Calculated properties

crystal, symmetry, experiment, method, remark, result
Rb3As9P2, Pbcn, -, r2SCAN+rVV10, -, enthalpy of formation -0.3 eV/atom
BeCa2Si3 (10-11) surface, P6/mmm, -, DFT (r2SCAN), -, work function Φ 3.0 eV
pyrochlore dysprosium pyrogermanate, -, -, "HSE06 with spin-orbit coupling where it matters, at 300 K", without spin-orbit coupling, valence-band DOS effective mass md* from HSE06 9.83 m_e
Cu3TaSe4 (copper tantalum selenide), P-43m, "band gap = 2.36 eV (powder, optical measurement)", B3LYP, -, calculated direct gap Eg^dir 3.43 eV; calculated Eg (with SOC) 2.89 eV; theoretical density 5.59 g/cm3; energy relative to competing phases -148 meV/atom
BaAg2SiTe4, I-42m, -, r2SCAN+rVV10, -, enthalpy of formation -0.6 eV/atom
La3SiN4F, Pnma, -, r2SCANh, -, magnetic moment 0.0 μB/atom
AlIrNb6 (312) surface, Pm-3, -, DFT (r2SCAN), -, surface energy 2.6 J m-2
Ga2BeO4 (110) surface, Pnma, -, DFT (r2SCAN), -, surface energy 1.3 J m-2
BaMo2O4, Pnma, -, r2SCAN+U, -, rigidity modulus 68 GPa; modulus of elasticity in tension 179 GPa
Ac2SrO4 (100) surface, I-42d, -, DFT (r2SCAN), may be polar, surface energy 1.4 J m-2
AuZn2InSb8, P21, -, DFT (r2SCAN), -, enthalpy of formation -0.1 eV/atom
Cr3BN, Cmcm, -, DFT (r2SCAN), -, largest local moment 1.54 Bohr magnetons; magnetization 0.00 T; abs(P(EF)) 0.00 %